beta-brass (CuZn) in Pm-3m, +2% biaxial strain in the (111) plane by MACE-MPA-0 (machine-learned potential) → lowest Γ-point phonon frequency excluding acoustic modes (imaginary reported as negative) 164.2 cm⁻¹
fluorite-type PtGa<sub>2</sub> in Fm-3m, +2% biaxial strain in the (110) plane, other dimensions held by DFT (PBEsol) → average nearest-neighbour interatomic distance 2.594 angstrom, d<sub>min</sub>(Pt–first shell) 2.594 angstrom, longest Pt–neighbour distance in the first coordination sphere 2.604 angstrom
MgZnTe<sub>2</sub> in P-4m2, +0.5% biaxial strain in the (001) plane by DFT (PBEsol) → average volume per atom 31 Å³/atom
Ga2AlP2Sb in P3m1 by DFT (r2SCAN) (remark: doubtful: the gap is so narrow that the bands may be crossed or inverted) → theoretical minimum vertical band gap 0.110 eV
zincblende indium(III) phosphide, -1% uniaxial strain along [111] by GFN1-xTB (tight binding) → lowest Γ-point phonon frequency excluding acoustic modes (imaginary reported as negative) 334.4 cm⁻¹
LiC in Immm, +1.6% biaxial strain in the (001) plane by PBE0 → theoretical band gap E<sub>g</sub> 5.4 eV
fergusonite lanthanum niobate by DFT (r2SCAN) → average volume per atom 14 Å³/atom [observed: volume 13.85 Å³/atom (diffraction)]
InF3 in R-3c by PET-OMAD-S (machine-learned potential) → G<sub>Hill</sub> 20.23 GPa, Hill-averaged Young's modulus 44.32 GPa, C11 40.17 GPa, C12 -9.74 GPa, C13 18.84 GPa, C33 58.67 GPa
HfTaN<sub>2</sub> in P-6m2 by PET-OMat-S (machine-learned potential) → formation enthalpy -1.4 eV atom⁻¹
w-boron nitride by HSE06+D3(BJ) → theoretical band gap E<sub>g</sub> 6.5 eV [observed: BN (phase not stated): band gap 5.9 eV (298 K)]
perovskite cesium calcium fluoride by DFT (PBEsol) → lowest Γ-point phonon frequency excluding acoustic modes (imaginary reported as negative) 87.43 cm⁻¹, mean phonon thermal conductivity κ<sub>ph</sub> at a temperature of 300 K 2.538 W m⁻¹ K⁻¹, mean κ<sub>lat</sub> of the monoisotopic crystal at room temperature 2.550 W m⁻¹ K⁻¹
delafossite AgInO2 in R-3m, +1% biaxial strain in the (0001) plane by HSE06@PBE → theoretical band gap E<sub>g</sub> 1.5 eV [observed: unstrained AgInO2 (R-3m): band gap 2.0 eV]